Simulation summary

crystal & symmetry & functional & K0 [GPa] & lab value \\
\hline
FrRu2P2 & P4/nmm & DFT-r2SCAN & 47 & - \\
Al4CuPtNa2Ge2 & I4/mmm & DFT-r2SCAN & 59 & - \\
NbBiKRbO6 & Pc & DFT-r2SCAN & 105 & - \\
rock-salt lanthanum nitride & Fm-3m & DFT-r2SCAN & 132 & bulk modulus = 135.5 GPa (powder, high-pressure XRD) \\
InCd2AgSe4 & I-42m & DFT-r2SCAN & 51 & - \\
InCs2AsTe & Pmna & r2SCAN+rVV10 & 15 & - \\
Hf2Ta2Cu2Ge2Si4SeS & P4mm & DFT-r2SCAN & 145 & - \\
Rh2Mg3F12 & P-42_1m & DFT-r2SCAN & 88 & - \\
BaBi2O4 & C2/m & r2SCAN+rVV10 & 29 & - \\
CoTe3 & Pnnm & DFT-r2SCAN & 59 & - \\
In2TeO5 & Pnma & DFT-r2SCAN & 137 & - \\
Nb2LiO5 & Cmcm & DFT-r2SCAN & 133 & - \\
Li4OCl2 & I4/mmm & DFT-r2SCAN & 44 & - \\
DySCl & Pmmn & r2SCAN+rVV10 & 32 & - \\
KNa3Li2Sb2 & R-3m & r2SCAN+rVV10 & 25 & - \\
(CO2)(SO2F2) & Cmm2 & r2SCAN+rVV10 & 11 & - \\
K2TlIn9Ga6O24 & P-3m1 & DFT-r2SCAN & 156 & - \\
Ir8MgSc5Rb2Ge2 & I4/mmm & r2SCAN+rVV10 & 62 & - \\
Ni3Si2 & Pnma & DFT-PBEsol & 203 & - \\
ilmenite sodium bismuthate(V) & - & DFT-r2SCAN & 68 & - \\
Co2O3 (cobaltic oxide) & Cm & r2SCAN+U+rVV10 & 187 & - \\
SnLa3O & Pm-3m & r2SCAN+rVV10 & 78 & - \\
InAu3O6 & C2/m & DFT-r2SCAN & 80 & - \\
Re3CoSi4 & R3 & DFT-r2SCAN & 254 & - \\
Zr4CN3 & P6_3/mmc & DFT-r2SCAN & 252 & - \\
LiMgMnIn12Ga2As16 & C2 & r2SCAN+rVV10 & 60 & - \\
AlCu2Li & Fm-3m & DFT-r2SCAN & 99 & - \\
SnMg4Ge11Se24 & P312 & DFT-r2SCAN & 25 & - \\
Zr2Ru3In2 & I4/mmm & DFT-r2SCAN & 149 & - \\
Sr3Sn2O7 & Cmc21 & DFT-r2SCAN & 137 & - \\
HfNb2C2 & Immm & DFT-r2SCAN & 214 & - \\
Zn3Si8N10 & P2_1/m & DFT-r2SCAN & 78 & - \\